| compound | space group | system | functional | remark | result | experimental value |
|---|---|---|---|---|---|---|
| Na3CaLaSe4 | P-43m | - | PBEsol | - | formation energy per atom -1.27 eV/atom | - |
| Mg4 Mn1 O5 | R-3m, #166 | under uniaxial strain of +1.6% in the [0001] direction, other dimensions fixed | PBE | - | largest on-site spin moment 4.438 μB; elastic strain energy 2.316 meV per atom; longitudinal stress in uniaxial tension (+) or compression (−) 5.018 GPa | - |
| Mg1 O2 Zn1 | P3m1, #156 | - | PBEsol | - | static k value 7.6 | - |
| GeTe | - | sheet | LDA | doubtful | b 10.20 Å | - |
| Cl2 Li5 P1 S4 | Amm2, #38 | ε_biax = -0.5% in the (001) plane | r²SCAN | - | hole effective mass m_h* harmonically averaged over directions 1.418 mₑ; elastic strain energy 0.283 meV per atom; average in-plane stress (σ_xx + σ_yy)/2 (tensile > 0) -0.386 GPa | - |
| O8 Sc1 Ta2 Y1 | P2, #3 | ε_biax = +1.6% in the (001) plane | PBEsol | - | maximum first-shell bond length around tantalum 2.189 Å; (001) out-of-plane strain -1.204 % | - |
| In1 Li1 Y6 | P-6m2, #187 | - | PET-MAD-S 1.6 (machine-learned potential) | - | isotropic shear modulus μ (Hill approximation) 18.83 GPa; Young's modulus (Voigt–Reuss–Hill average) 48.57 GPa; elastic modulus C11 67.56 GPa; elastic modulus C12 29.18 GPa; elastic modulus C13 19.60 GPa; elastic modulus C33 74.18 GPa | - |
| cobalt ditelluride | Pa-3, #205 | - | SevenNet-0 (machine-learned potential) | - | volume per atom 21.1 Å3/atom | CoTe2 (Pnnm): volume 21.60 Å³/atom (diffraction) |